formula  symmetry  method  result  experiment
ThCr2Si2-type Co2SrSi2  No. 139  DFT-r2SCAN  density 5.248 g/cc; avg. NN distance rNN 2.432 angstrom; a-axis length 3.903 angstrom; cell length c 10.87 angstrom; avg. NN distance at the Si site (4 neighbors) 2.240 angstrom  a = 3.974 Å (powder X-ray diffraction)
Sn3Pb2S2Se3  Imm2  DFT-r2SCAN  density 6.479 g/cc; avg. NN distance rNN 2.859 angstrom; a-axis length 4.221 angstrom; cell length b 6.013 angstrom; cell length c 21.64 angstrom; average nearest-neighbor distance around Pb (CN = 6) 3.040 angstrom  -
InRhIrTi  No. 119  DFT-r2SCAN  density 12.20 g/cc; avg. NN distance rNN 2.742 angstrom; a-axis length 4.219 angstrom; cell length c 7.005 angstrom; avg. NN distance at the Ti site (12 neighbors) 2.822 angstrom  -
Pb3TeSe8  No. 166  r²SCAN+rVV10  density 7.121 g/cc; avg. NN distance rNN 2.810 angstrom; a-axis length 7.939 angstrom; cell length c 17.70 angstrom; avg. NN distance at the Pb site (6 neighbors) 2.860 angstrom  -
PbSnGeTe3  No. 9  DFT-PBEsol  density 7.111 g/cc; avg. NN distance rNN 2.936 angstrom; a-axis length 7.641 angstrom; cell length b 13.15 angstrom; cell length c 7.671 angstrom; lattice angle β of the conventional cell 108.8 deg  -
MgSbS2Cl  No. 12  DFT-HSE06  density 3.533 g/cc; avg. NN distance rNN 2.498 angstrom; a-axis length 12.65 angstrom; cell length b 3.758 angstrom; cell length c 9.711 angstrom; lattice angle β of the conventional cell 89.89 deg  -
AlNiCo2NbTi  No. 12  DFT-r2SCAN  density 7.395 g/cc; avg. NN distance rNN 2.476 angstrom; a-axis length 8.437 angstrom; cell length b 5.545 angstrom; cell length c 6.918 angstrom; lattice angle β of the conventional cell 107.1 deg  -
La3As2O  No. 71  DFT-r2SCAN  density 6.359 g/cc; avg. NN distance rNN 2.858 angstrom; a-axis length 4.109 angstrom; cell length b 5.991 angstrom; cell length c 12.36 angstrom; avg. NN distance at the O site (6 neighbors) 2.827 angstrom  -
AgZnCo4Zr4  No. 12  DFT-r2SCAN  density 8.045 g/cc; avg. NN distance rNN 2.451 angstrom; a-axis length 8.479 angstrom; cell length b 5.222 angstrom; cell length c 8.277 angstrom; lattice angle β of the conventional cell 119.3 deg  -
Au7Si  Fm-3m  DFT-r2SCAN  density 16.88 g/cc; avg. NN distance rNN 2.903 angstrom; a-axis length 8.211 angstrom; avg. NN distance at the Au site (12 neighbors) 2.903 angstrom  -
InRbPH  No. 186  DFT-r2SCAN  density 3.867 g/cc; avg. NN distance rNN 2.255 angstrom; a-axis length 4.228 angstrom; cell length c 12.89 angstrom; mean distance between the In site and its first-shell neighbors 1.828 angstrom  -
AsTe2  No. 12  r²SCAN+D3(BJ)  density 5.911 g/cc; avg. NN distance rNN 2.671 angstrom; a-axis length 17.38 angstrom; cell length b 4.124 angstrom; cell length c 13.03 angstrom; lattice angle β of the conventional cell 127.4 deg  -
ordered Ga0.25Al0.75Sb  No. 8  DFT-r2SCAN  density 4.502 g/cc; avg. NN distance rNN 2.668 angstrom; a-axis length 16.20 angstrom; cell length b 4.354 angstrom; cell length c 7.531 angstrom; lattice angle β of the conventional cell 117.7 deg  -
Zn2Cd2SSe3  No. 38  DFT-HSE06  density 5.170 g/cc; avg. NN distance rNN 2.475 angstrom; a-axis length 4.132 angstrom; cell length b 8.222 angstrom; cell length c 11.81 angstrom; average nearest-neighbor distance around Se (CN = 4) 2.558 angstrom  -
RhCuS2  No. 166  DFT-HSE06  density 5.259 g/cc; avg. NN distance rNN 2.207 angstrom; a-axis length 3.554 angstrom; cell length c 19.97 angstrom; avg. NN distance at the Cu site (2 neighbors) 2.155 angstrom  -
Be3Cd2STe4  No. 160  DFT-r2SCAN  density 5.166 g/cc; avg. NN distance rNN 2.472 angstrom; a-axis length 4.139 angstrom; cell length c 51.64 angstrom; avg. NN distance at the Be site (4 neighbors) 2.494 angstrom  -